First-principles data

monoclinic Nd2CoGe2 (C2/m, #12) by DFT-r2SCAN → volume 22 Å3/atom
monoclinic Nb3V3O8 (P21, #4) by r²SCAN+U → volume 11 Å3/atom
ZrGa2 (Cmmm) by DFT-r2SCAN → volume 18 Å3/atom [measured: volume 17.69 Å³/atom (diffraction)]
monoclinic CaTa2N4 (C2/m, #12) by DFT-r2SCAN → volume 14 Å3/atom
orthorhombic Li4Bi3 (Immm, #71) by DFT (LDA) → volume 21 Å3/atom
HfSn2SeS3 (Pnma) by r²SCAN+rVV10 → volume 24 Å3/atom
rhombohedral Li3CuS8 (R-3, #148) by DFT-r2SCAN → volume 17 Å3/atom
RbTi4Ge4Te4 (Cmmm) by DFT-r2SCAN → volume 25 Å3/atom